DFT results

At the PBE0 level, Cu2ClI [P3m1] shows a computed minimum direct band gap of 2.252 eV.
According to GW (G0W0 from PBE), wurtzite BP [P6_3mc] has a computed minimum direct band gap of 3.608 eV. Experimentally, BP (F-43m) has a smallest direct gap of 4.25 eV (film, photo- and electroreflectance).
According to HSE06@PBE, ordered Hf0.25Zr0.75O2 [C222] ((100) in-plane biaxial strain of +3%) has a computed minimum direct band gap of 6.171 eV.
According to HSE06, HfSiC2 [P3m1] has a computed minimum direct band gap of 1.646 eV.
At the HSE06@PBE level, CaHfO2F2 [R3m] (uniaxial [11-20] strain of -2.4%) shows a computed minimum direct band gap of 7.665 eV.
According to vdW-DF, a sheet of Hf2TiS6 (+1% biaxial strain in its plane) has a computed minimum direct band gap of 0.734 eV.
At the PBEsol+D3 level, gallium aluminum oxide (GaAlO3) [R-3] ((0001) in-plane biaxial strain of +1.6%, no out-of-plane cell relaxation) shows a computed minimum direct band gap of 3.639 eV. Experiment gives GaAlO3 (alloy, R-3c) a band gap of 6.45 eV (film, XPS energy-loss onset).
At the PBEsol level, o-HfO2 [Pca2_1] (uniaxial [010] strain of -1.6%) shows a computed minimum direct band gap of 4.491 eV. In the lab, unstrained HfO2 (monoclinic, P21/c) shows a smallest direct gap of 5.61 eV (powder, 300 K, diffuse reflectance).
According to PBEsol, rubidium lead iodide (RbPb2I5) [I4/mcm] ((110) in-plane biaxial strain of +2.25%, no out-of-plane cell relaxation) has a computed minimum direct band gap of 1.879 eV.
According to r2SCAN, 8H-ZnS [P6_3mc] ((0001) in-plane biaxial strain of +1.6%, no out-of-plane cell relaxation) has a computed minimum direct band gap of 2.553 eV. Experiment gives unstrained ZnS (8H, P63mc) a band gap of 3.83 eV.
According to r2SCANh, bismuth indium gallium oxide (BiIn2GaO6) [R3] has a computed minimum direct band gap of 3.580 eV.
At the PBE level, a sheet of cadmium indium oxide (Cd2In2O5) shows a computed minimum direct band gap of 1.030 eV.
According to HSE06@PBE, a sheet of BiSb3Se4Te2 (in-plane strain: +0.8%, biaxial) has a computed minimum direct band gap of 1.519 eV.
At the PBEsol level, strontium zirconium oxide (SrZrO3) [P4mm] shows a computed minimum direct band gap of 3.609 eV.
At the HSEsol level, ordered In0.75Ga0.25N [P-43m] shows a computed minimum direct band gap of 0.776 eV.
According to PBE+D3(BJ), indium gallium aluminum nitride (InGaAlN3) [P3m1] ((11-20) in-plane biaxial strain of -0.75%) has a computed minimum direct band gap of 1.812 eV.
According to HSE06@PBE, zinc indium selenide (ZnIn2Se4) [Aem2] ((001) in-plane biaxial strain of +2.4%) has a computed minimum direct band gap of 1.687 eV. Experimentally, unstrained ZnIn2Se4 (phase not stated) has a smallest direct gap of 2.0 eV.
According to PBE+U, BaAl2ZrO6 [R32] has a computed minimum direct band gap of 3.095 eV.
At the r2SCAN level, K4Cl3Br [R-3m] (+1% biaxial strain in the (0001) plane) shows a computed minimum direct band gap of 5.237 eV.
At the LDA+SOC level, rock-salt YN [Fm-3m] (remark: doubtful: the gap is so narrow that the bands may be crossed or inverted) shows a computed minimum direct band gap of 0.463 eV. When it is measured, the smallest direct gap is 1.45 eV (powder, optical absorption edge).
At the PBEsol0 level, C [Fd-3m] (+4.5% uniaxial strain along [001]) shows a computed minimum direct band gap of 7.224 eV. Measurements on unstrained C (diamond, Fd-3m) find a smallest direct gap of 7.3 eV (298 K).
According to PBE+D3, Zn3STe2 [Cm] ((010) in-plane biaxial strain of +3%, no out-of-plane cell relaxation) has a computed minimum direct band gap of 0.536 eV.
According to HSE06, scandium indium oxide (ScInO3) [R3c] has a computed minimum direct band gap of 4.426 eV.
At the GW (G0W0 from PBEsol) level, AlB4N3As2 [Cm] (under 3 GPa) shows a computed minimum direct band gap of 1.606 eV.